Sm2Cu(SO4)2(TeO3)2 (P-1): theory against experiment

### Volume
| source | value | notes |
|---|---|---|
| DFT (r2SCAN) | 13.8 Å³/atom | calculated |
| r2SCAN+U | 13.81 Å³/atom | calculated |
| experiment | 13.80 Å³/atom | 298 K, diffraction |